Calculations on PtCu2 in Immm with LDA yield an atomic volume of 12 Å³/atom.
Experiment gives unstrained MoN (P63mc) a volume of 10.01 Å³/atom (diffraction). With PBE, we obtain for delta3-molybdenum mononitride (ε_[0001] = +1%, uniaxial) an atomic volume of 10 Å³/atom.
With LDA, we obtain for Ni1 Ru1 in R-3m, No. 166 a N(E) within ~0.2 eV of EF of 1.252 states/eV per atom and a mean Fermi velocity ⟨vF⟩ of 3.882 10⁵ m/s.
Calculations on ordered Hf0.5Ti0.5MoS4 in C2/m, No. 12 with r2SCAN yield an atomic volume of 19 Å³/atom.